DFT results

crystal; symmetry; system; lab value; functional; remark; result
Sr2HfPbO6; P4/mmm; -; -; PW91; doubtful: it includes the strain energy of another functional's geometry; ΔEf -2.56 eV/atom
Ba2ZrSnO6; P4/mmm; -; -; DFT-PBEsol; -; average electron effective mass 0.40 m0
Bi2Ga4Se6Te3; -; isolated sheet; -; DFT-r2SCAN; -; D(E) averaged from about 0.2 eV below to about 0.2 eV above EF 0.192 states/eV per atom
NaGe3P3; Pmc21; -1% biaxial strain in the (001) plane; unstrained NaGe3P3 (Pmc21): optical gap 2.06 eV (at an unstated temperature, by diffuse reflectance); HSE03; -; calculated band gap 1.57 eV
SiGe; P3m1; at 2 GPa; -; DFT-PBEsol; -; harmonic mean of the directional hole effective masses 0.157 m0
Bi3TeSe2; P-3m1; +1.5% isotropic strain within the (0001) plane; -; PET-OMat-S+D3(BJ) (machine-learned potential); -; "strain energy Es 1.725 meV atom⁻¹; average of the two in-plane principal stresses (tension taken as positive) 0.636 GPa"
TiMoS3Se; P3m1; uniaxial [11-20] strain of -1.5%; -; DFT (LDA); -; atomic volume 17.9 Å³/atom
SiSn; P3m1; -; -; DFT-PBEsol; -; ΔEf 0.12 eV/atom
WMoCSi; P3m1; -; -; DFT (LDA); -; atomic volume 12.1 Å³/atom
Mg3ZnSn2O8; R-3m; -; -; DFT-PBEsol; -; "lattice constant a 6.093 Å; unit-cell parameter c 14.84 Å; mass density 5.261 g cm⁻³; mean nearest-neighbour distance 2.007 Å; shortest O–X distance (X in the first shell) 1.974 Å; longest O–X distance (X = first-shell neighbor) 2.100 Å"
AgZn2InSe4; I-42m; -; -; SevenNet-0 (machine-learned potential); without LO-TO splitting; highest-frequency Γ mode without LO–TO splitting 196 1/cm
Ge3Si3N8; P-6; -0.75% isotropic strain within the (0001) plane; -; DFT-PBE; -; average electron effective mass 0.38 m0